{"formula": "L21 Co2MnGa", "case": "[111] axis strained uniaxially by +4.5%", "xc": "LAK", "net magnetization [μ_B/atom]": 1.37, "experiment": "unstrained Co2MnGa (cubic Heusler, Fm-3m): saturation moment per atom 1.01 μB"}
{"formula": "Ag2In2Se3S", "sg": "Pm", "case": "ε = +2% along [010], all other strain components zero", "xc": "HSE06", "ΔE vs. the undeformed cell [meV per atom]": 2.332, "σ (uniaxial, tension positive) [GPa]": 1.345}
{"formula": "Al4BAs4Sb", "sg": "R3m", "xc": "r2SCAN", "formation energy [eV atom⁻¹]": -0.26}
{"formula": "NaICl2", "sg": "C2/c", "xc": "PBEsol", "remark": "doubtful", "directionally averaged hole effective mass (harmonic mean) [m0]": 1.659}
{"formula": "Ni2InSn", "sg": "Cmcm", "xc": "rSCAN", "remark": "doubtful: it includes the strain energy of another functional's geometry", "formation energy [eV atom⁻¹]": -0.06}
{"formula": "Ga2Al2Sb3As", "sg": "Pmm2", "xc": "r2SCAN", "average volume per atom [A^3/atom]": 27.5}
{"formula": "MnFeNiGa", "sg": "F-43m", "xc": "HSE06", "remark": "doubtful; without LO-TO splitting", "ω_max(Γ) [1/cm]": 289}
{"formula": "MgGa2Te3Se", "sg": "P1", "xc": "rev-vdW-DF2", "directionally averaged hole effective mass (harmonic mean) [m0]": 0.311}
{"formula": "Sn3Si2", "sg": "Imm2", "xc": "LDA", "N(E) within ~0.2 eV of EF [states/eV per atom]": 0.073}
{"formula": "InAl3Sb3As", "sg": "R3m", "xc": "r2SCAN", "formation energy [eV atom⁻¹]": -0.29}
{"formula": "CaHOF", "sg": "R3m", "case": "biaxially strained by +0.8% in the (0001) plane", "xc": "r2SCAN+D4", "remark": "without LO-TO splitting", "ω_max(Γ) [1/cm]": 3657}
{"formula": "Tl2AgIrCl6", "sg": "P-3m1", "case": "on the lattice of Cs2AgIrCl6", "xc": "PET-OMat-S (machine-learned potential)", "remark": "without LO-TO splitting", "ω_max(Γ) [1/cm]": 300}
{"formula": "FeNi2Ag", "sg": "R-3m", "xc": "EAM (force field)", "K0 [GPa]": 125}
{"formula": "LuInN2", "sg": "I4_1/amd", "xc": "PET-OMAD-S+D3(BJ) (machine-learned potential)", "softest optical mode frequency at q = 0 (negative if unstable) [1/cm]": 135.2, "orientation-averaged phonon thermal conductivity at 300 K [W/(m·K)]": 6.154, "κ_lat ⊥ c at 300 K [W/(m·K)]": 5.665, "κph ∥ c at 300 K [W/(m·K)]": 7.133, "average κL at 300 K (isotopically pure) [W/(m·K)]": 6.159}
{"formula": "NbRuSi", "sg": "P-6m2", "xc": "PET-OMat-S (machine-learned potential)", "softest optical mode frequency at q = 0 (negative if unstable) [1/cm]": 124.7}
{"formula": "LaNiO4", "sg": "P-1", "case": "[001] axis strained uniaxially by -1%", "xc": "PBEsol+SOC", "net magnetization [μ_B/atom]": 0.16}
{"formula": "Pb3O4", "sg": "Pbam", "case": "+4.5% uniaxial strain along [010], other dimensions held", "xc": "r2SCANh", "computed bandgap energy [eV]": 1.87, "experiment": "unstrained Pb3O4 (red lead, P42/mbc): band gap 2.14 eV"}
{"formula": "Ta4SiC2Sb", "sg": "P-6m2", "xc": "PBEsol", "ρ(300 K) [uOhm cm]": 34.8}
{"formula": "Ba2SiGeO6", "sg": "P2_1", "xc": "HSE06", "formation energy [eV atom⁻¹]": -2.72}
{"formula": "SrIn2O4", "sg": "Pnma", "case": "-3% biaxial strain in the (010) plane", "xc": "r2SCAN", "average volume per atom [A^3/atom]": 12.8, "experiment": "unstrained SrIn2O4 (Pnma): volume 13.10 Å³/atom (diffraction)"}
{"formula": "NaZr2N3", "sg": "P-3m1", "xc": "PBEsol", "ω_max(Γ) of the simulation cell [1/cm]": 654.0}
{"formula": "Y2ZnIn", "sg": "Fm-3m", "case": "ε_biax = +1.5% in the (110) plane, all other strains zero", "xc": "r2SCAN", "N(E) within ~0.2 eV of EF [states/eV per atom]": 0.649, "average Fermi velocity [10⁵ m/s]": 3.819, "ΔE vs. the undeformed cell [meV per atom]": 5.308, "mean biaxial stress (tension positive) [GPa]": 2.214}
{"formula": "CaZrPd2", "sg": "P4/mmm", "xc": "LDA", "remark": "doubtful", "N(E) within ~0.2 eV of EF [states/eV per atom]": 0.650, "average Fermi velocity [10⁵ m/s]": 4.276}
{"formula": "Ba2CoGa", "sg": "R3m", "xc": "PBEsol", "remark": "doubtful", "average Fermi velocity [10⁵ m/s]": 2.081}